* Cs2CaZn2SeS3 in Cm: DFT (r2SCAN) formation energy -1.5 eV per atom
* Ta₂W₃ in R-3m: DFT (r2SCAN) N(E) within ~0.2 eV of EF 0.399 states/eV per atom
* CoTaTe₅ in Cmcm: MS-B86bl N(E) within ~0.4 eV of EF 0.468 states/eV per atom
* BeSe₂Zn in Pmc2₁: DFT (PBEsol) mean atomic volume 19 Å^3/atom
* B₄Cr in Immm: AM05 mean atomic volume 7 Å^3/atom [measured: volume = 7.45 Å³/atom (diffraction)]
* K3TaSeTe3 in R3m: hybrid DFT (HSE06) computed largest gap near EF 2.053 eV, computed highest occupied to lowest unoccupied eigenvalue gap 2.053 eV
* CuAlSSe in Cc: DFT-LDA electron effective mass m* 0.16 m₀
* Ga₂GePd₈ in Immm: DFT (PBEsol) mean atomic volume 15 Å^3/atom
* MoNbTi(11-20) surface in P3m1, slab thickness = 11.2 Å: DFT (r2SCAN) surface energy per unit area 2.4 J/m²
* MgCdS2 in P3m1: mTASK computed largest gap near EF 3.829 eV, computed highest occupied to lowest unoccupied eigenvalue gap 3.829 eV
* Ag₃In in Pmmn: TM (remark: doubtful: it includes the strain energy of another functional's geometry) formation energy -0.1 eV per atom
* MoNbS₃Se in Pm, 2D sheet, 4-layer slab: DFT-LDA (remark: doubtful) work function Φ 6.1 eV
* Ni3Ti-type Pd₃Ti, Nb dopant on a Ti site (Nb_Ti) (site 1 of 2), site fraction 1/12: SevenNet-l3i5 (machine-learned potential) energy of substitution 1.0 eV
* Al₂Pt₃ in P6₃/mmc: hybrid DFT (HSE06) N(E) within ~0.4 eV of EF 0.169 states/eV per atom
* WZ AsIn, Ta dopant on an In site (Ta_In), site fraction 1/18: PBEsol+SOC (remark: doubtful: the moment doesn't fit the electron count, so bands are partly filled on this k-mesh) net spin magnetisation per cell 1.681 μ_B, maximum atom-resolved spin moment 0.812 μ_B, highest atom-resolved orbital moment mL in absolute value 0.181 μ_B
* Cr₂MnO₈Sr in P-3, Mo dopant on a Cr site (Mo_Cr), site fraction 1/6: r2SCAN+rVV10 (remark: not the ground state) net spin magnetisation per cell 15 μ_B, maximum atom-resolved spin moment 4.060 μ_B